According to PBE+D3(BJ), a sheet of ε-InSe [P-6m2] (1 layer) has a CBM depth below vacuum of 4.36 eV. As measured, InSe (layered, R3m) has an electron affinity of 4.45 eV (few layers).
According to PBE+D3(BJ), a neutral Se vacancy (VSe) (site 2 of 2) in a sheet of Ga₆SSe₃Te₂ (supercell of 36 atoms) (remark: doubtful) has a CBM depth below vacuum of 4.65 eV.
According to HSE06 hybrid DFT, the (112̄0) surface of trigonal scandium gallium nitride (ScGaN₂) [P3m1] (8.4 Å slab) has a CBM depth below vacuum of 2.09 eV.
According to DFT (PBEsol), the (100) surface of monoclinic gallium(III) oxide (6.0 Å slab) has a CBM depth below vacuum of 4.86 eV. In the lab, it shows an electron affinity of 4 eV (single crystal, (100) face, photoemission spectroscopy).